Computed values

| Crystal | Symmetry | Method | Volume per atom [Å³/atom] | expt. |
|---|---|---|---|---|
| MgSiO₃ post-perovskite | #63 | rigid-ion Morse (force field) | 8.7 | MgSiO3 (Pbca): volume = 10.42 Å³/atom (diffraction) |
| ZnCd₄Se₃STe | #5 | Stillinger-Weber (force field) | 27.1 | - |
| Hg₄Cd₃STe₆ | #8 | Stillinger-Weber (force field) | 32.4 | - |
| PdCu₃Ta₆ | #38 | EAM (force field) | 16.2 | - |